Computed values

At the HSE06 level, the neutral point defect V_Rb (4-fold site) in rubidium nickel oxide (Rb4NiO4) (C2/m, #12) (36-atom supercell, elemental reference states) (remark: doubtful: it includes the strain energy of another functional's geometry) shows an energy of formation of 2.2 eV.
At the r²SCAN level, the Sc4BBr3Cl2(010) surface (C2/m, #12) (3.6 Å thick film) shows a mean NN distance of 2.433 Å, a geometric slab thickness excluding atomic radii of 3.724 Å and a shortest interatomic distance d_min of 2.218 Å.
According to r²SCAN, barium lutetium nickel oxide (BaLu2NiO5) (Immm, #71) has a formation energy from the elements of -3.1 eV per atom.
At the HSE12 level, the (100) surface of Ca3Al2Si2 (Immm) (10.2 Å film) shows a DOS near E_F (about ±0.2 eV) of 0.501 states/eV per atom.
At the SCAN+rVV10 level, a neutral Al vacancy in Pt2Pd5Al (Pbam) (32-atom cell) shows a DOS near E_F (about ±0.4 eV) of 1.061 states/eV per atom.
According to HSE06, cesium magnesium thallium telluride (CsMgTlTe2) (C2/m, #12) has a volume per atom of 42 Å³/atom.
At the r²SCAN level, the neutral point defect V_Zn (site 2 of 3) in magnesium cadmium zinc telluride (Mg2CdZn3Te6) (P1, #1) (cell size N_atoms = 24) (remark: doubtful: the moment doesn't fit the electron count, so bands are partly filled on this k-mesh) shows a computed widest band gap in the vicinity of the Fermi level of 1.674 eV and a computed energy separation between the highest filled and lowest empty states of 0.000 eV.
According to PBEsol, As substituting for O (3-fold site) in Ba3WO6 (C2/m) (1 in 24) has a M_tot per cell of 1 μB and a largest single-site spin moment (m_max) of 0.461 μB.
According to optB88-vdW, As substituting for Si (4-fold site) in Ca2Rh4AlSi3 (C222) (1 in 9) (remark: doubtful: it includes the strain energy of another functional's geometry) has a substitutional energy of 0.3 eV.
According to vdW-DF, the (110) face of Ir-Co-Cu-Al compound IrCoCuAl (F-43m, #216) (4.1 Å thick film) (remark: doubtful: it includes the strain energy of another functional's geometry) has a surface energy γ of 1.8 J/m2.
At the PET-MAD-S 1.6 (machine-learned potential) level, Sr2Sb (I4/mmm) shows a volume per atom of 37 Å³/atom. As measured, it has a volume of 36.29 Å³/atom (diffraction).
At the PBEsol level, the (11-20) face of Ta-Cu-Al compound Ta3Cu2Al3 (P3m1, #156) (8.7 Å thick film) shows a surface energy γ of 1.8 J/m2.